First-principles data

Calculations on Ca2Rh3Zn [R-3m] with PET-MAD-S 1.6 (machine-learned potential) yield a shear modulus (VRH average) of 48.39 GPa, a Young's modulus E in the Hill approximation of 127.8 GPa, a C11 of 193.9 GPa, a C12 of 88.60 GPa, a C13 of 73.92 GPa and a C33 of 205.3 GPa.

Calculations on MgLa3O [Pm-3m] with OFR2 yield an electronic DOS in a window of about ±0.2 eV centered on the Fermi energy of 0.785 states/eV per atom.

With PBEsol, we obtain for ordered CdAuAs0.5Sb0.5 [P3m1] (remark: doubtful) a lattice parameter c of 7.804 Å.

With HSE06, we obtain for CaLa2ZrO6 [R3] a mass per unit volume of 5.578 g/cm3, an average nearest-neighbor distance ⟨dNN⟩ of 2.179 Å, an a of 5.915 Å, a lattice parameter c of 14.89 Å and an average La-site bond length (6 nearest neighbors) of 2.459 Å.

With HSE06, we obtain for MoAsP [Pca21] (+1% biaxial strain in the (001) plane) a cell volume per atom of 15.7 A^3/atom.

With HISS, we obtain for La2MnCo3P4 [P-4m2] (lattice parameters set to La2MnIr3P4 values) a calculated band-gap energy of 0.00 eV.

With r2SCAN, we obtain for W2NbGe2 [P4/mbm] a formation energy from the elements of 0.18 eV per atom.

Calculations on Ni3InSn2 [P6/mmm] with HSE06 yield a calculated band-gap energy of 0.00 eV.

Calculations on TlErS2 [P6_3/mmc] with PET-OMat-S (machine-learned potential) (remark: without LO-TO splitting) yield an ω_max(Γ) of 279 cm⁻¹.

With PET-OMat-S (machine-learned potential), we obtain for Co2Se3 [P21/m] (+1% uniaxial strain along [001]) a strain energy per atom of 0.296 meV per atom and a tension-positive uniaxial stress of 0.548 GPa.

Calculations on W3VCrN5 [R3m] (at 3 GPa) with r2SCAN (remark: not the ground state) yield a net magnetization of 0.49 μ_B/atom.

Calculations on Ba2PdNiSb2 [P-6m2] with PBEsol yield a K0 of 57 GPa.

As measured, unstrained MnB (Cmcm) has a saturation moment per atom of 0.77 μB (10 K, vibrating-sample magnetometry). Calculations on MnB [Cmcm] ((010) plane strained biaxially by +1.6%, remaining dimensions unchanged) with HISS yield a net magnetization of 1.40 μ_B/atom.

With r2SCAN+rVV10, we obtain for Pb3STeSe [C2/m] (+2.4% equibiaxial strain in (100)) an electron band mass of 0.15 mₑ.

With BEEF-vdW, we obtain for Fe5Pt4Ni [P4/mmm] (-0.75% uniaxial strain along [001]) a net magnetization of 1.62 μ_B/atom.

With r2SCAN, we obtain for Ti2IrPtNi2Zn2 [P-4m2] a formation energy from the elements of -0.62 eV per atom.

With SevenNet-0 (machine-learned potential), we obtain for Ba2CaTaSe6 [C2/m] a formation energy from the elements of -1.46 eV per atom.

With optB88-vdW, we obtain for C22H24S2 [P-1] (remark: doubtful) an electron band mass of 4.49 mₑ.

With optB88-vdW, we obtain for CaPt4In2Sn [R-3m] an electronic DOS in a window of about ±0.2 eV centered on the Fermi energy of 0.383 states/eV per atom.

Calculations on FeSn8 [P-62m] with AM05 yield a formation energy from the elements of 0.01 eV per atom.

With WC, we obtain for Mn2RuSn [F-43m] (spins parallel) an electronic DOS in a window of about ±0.4 eV centered on the Fermi energy of 1.072 states/eV per atom, a spin polarization near the Fermi level of -22.24 % and a maximum atom-resolved spin moment of 3.437 μ_B.

Calculations on Rb2CaMn2Te4 [C2/m] with PBEsol yield an electron band mass of 3.49 mₑ.

Calculations on Mn5Co6Ga [Cmmm] with PBEsol yield a polycrystalline longitudinal sound velocity of 6.636 km/s, a polycrystalline shear wave velocity of 3.649 km/s and a θD from the mean sound velocity of 542.6 K.

With HSE06, we obtain for FePt3Cd2 [P4/mmm] (lattice parameters set to FePt3Zn2 values) a calculated band-gap energy of 0.00 eV.

With SevenNet-0 (machine-learned potential), we obtain for Y2ScFe9 [R-3m] (remark: without LO-TO splitting) an ω_max(Γ) of 325 cm⁻¹.

Calculations on Mn2FeIr2CoAl2 [P-4m2] with PBEsol+SOC yield a calculated band-gap energy of 0.00 eV.

With r2SCAN, we obtain for Co5Hg [Cmmm] a cell volume per atom of 12.4 A^3/atom.

Calculations on C10H7N3 [P-1] with r2SCAN+D3(BJ) (remark: doubtful) yield a direction-averaged hole mass mh (harmonic mean) of 9.137 mₑ.

Calculations on Ba2CaRuO6 [I4/m] with MACE-MPA-0 (machine-learned potential) (remark: not the ground state) yield a lowest zone-center optical phonon frequency (negative if imaginary) of 13.69 cm⁻¹.

Experiment gives C10H4N4S4 (P21/c) a volume of 13.06 Å³/atom (291 K, diffraction). With HSE06+D3, we obtain for C10H4N4S4 [P2_1/c] a cell volume per atom of 13.5 A^3/atom.

With r2SCAN, we obtain for Ti5Pt [Cmmm] a cell volume per atom of 16.4 A^3/atom.

Calculations on Zr2TiS6 [P-31c] with r2SCAN+rVV10 yield an electron band mass of 0.69 mₑ.